First-principles data

Q: What does r²SCAN give for MgGeO3 ilmenite (-0.5% [0001] uniaxial strain)?
A: The computed band gap is 4.8 eV.
Experiment gives unstrained MgGeO3 (Pbca) an optical gap of 5.68 eV (polycrystal, 295 K, diffuse reflectance).

Q: What does LDA give for Hf3Ta2N5 (hafnium tantalum nitride) (C2/m, monoclinic)?
A: The computed band gap is 0.0 eV.

Task: estimate the HSE06 result for CaCuO2 (P4/mmm) (+5.4% shear strain between [001] and [100]).
Answer: computed band gap 0.0 eV
When unstrained CaCuO2 (P4/mmm) is measured, the band gap is 1.5 eV.

Task: estimate the EV93 result for BaCaAu2As2 (barium calcium gold arsenide) (P-3m1, trigonal).
Answer: computed band gap 0.0 eV

Task: estimate the HSE06 result for the Mn-Fe-Pt-Ni compound Mn2Fe2PtNi3 (C2/m, monoclinic).
Answer: computed band gap 0.0 eV

Task: estimate the PBEsol+DMFT result for the Ti-Co-Ru-Al compound Ti3Co3RuAl (C2221, orthorhombic).
Answer: computed band gap 0.0 eV

Q: What does evGW0@r²SCAN give for BaPbAl4Se4Te4 (C222, orthorhombic) (in the unit cell of BaCaAl4Se4Te4)?
A: The computed band gap is 2.6 eV.

Task: estimate the HSE06 result for Rb2KAs (rubidium potassium arsenide) (P63/mmc, hexagonal) (biaxial ε_∥ = +1%, (0001) plane).
Answer: computed band gap 0.5 eV

Task: estimate the SCAN result for Ca4Ti3O10 (calcium titanium oxide) (I4/mmm, tetragonal) (at 10 GPa).
Answer: computed band gap 2.4 eV

Task: estimate the HSE06 result for the Ta-Ni-Pt compound TaNiPt (C2/m, monoclinic) (at 6 GPa).
Answer: computed band gap 0.0 eV

Q: What does HSE06 give for Cs2RbLaF6 (cesium rubidium lanthanum fluoride) (Fm-3m, cubic)?
A: The computed band gap is 7.6 eV.

Q: What does r²SCAN give for In3GaSbAs3 (R3m, rhombohedral) (at 4 GPa)?
A: The computed band gap is 0.4 eV.

Q: What does HSE06 give for Pb2HgSn3S6 (C2/m)?
A: The computed band gap is 0.6 eV.

Q: What does evGW@r²SCAN give for C3H12InN (R3m, rhombohedral) (at 3 GPa)?
A: The computed band gap is 7.8 eV.

Q: What does HSE06 give for CsGaSe3 (cesium gallium selenide) (Cc, monoclinic) ([100], [010] shear strain component = +1.5%)?
A: The computed band gap is 2.8 eV.
In the lab, CsGaSe3 (P21/c) shows an optical gap of 2.17 eV (at an unstated temperature, by diffuse reflectance, on a powder).

Task: estimate the BEEF-vdW result for C10H6Br2N4 (P-1, triclinic).
Answer: computed band gap 1.7 eV

Q: What does HSE06 give for a freestanding sheet of CoCrS2Br2 (uniaxial strain of +2% parallel to the shortest primitive vector, no Poisson relaxation)?
A: The computed band gap is 1.4 eV.

Q: What does r²SCAN+rVV10+SOC give for the Ta-Co-Al-Ga compound Ta8Co2AlGa (P422, tetragonal) (biaxial ε_∥ = -2%, (001) plane)?
A: The computed band gap is 0.0 eV.

Task: estimate the MS2 result for K2NaLaF6 (potassium sodium lanthanum fluoride) (I4/m, tetragonal) (+1.5% equibiaxial strain in (001), other strain components zero).
Answer: computed band gap 6.5 eV

Q: What does MS-B86bl give for S (P-1)?
A: The computed band gap is 2.7 eV.
Experiment gives S (orthorhombic, Fddd) a band gap of 2.6 eV.

Q: What does LDA give for CuBiTe2 (copper bismuth telluride) (I-42d, tetragonal)?
A: The computed band gap is 0.0 eV.

Task: estimate the HSE06 result for Nb4Ni3 (P6/mmm) (on the lattice of Nb4Au3).
Answer: computed band gap 0.0 eV

Q: What does LDA give for the Sr-Ru-Ga compound SrRu2Ga5 (Immm, orthorhombic)?
A: The computed band gap is 0.0 eV.

Q: What does HSE06@PBE give for scheelite-type NaO4I (I41/a, tetragonal)?
A: The computed band gap is 3.9 eV.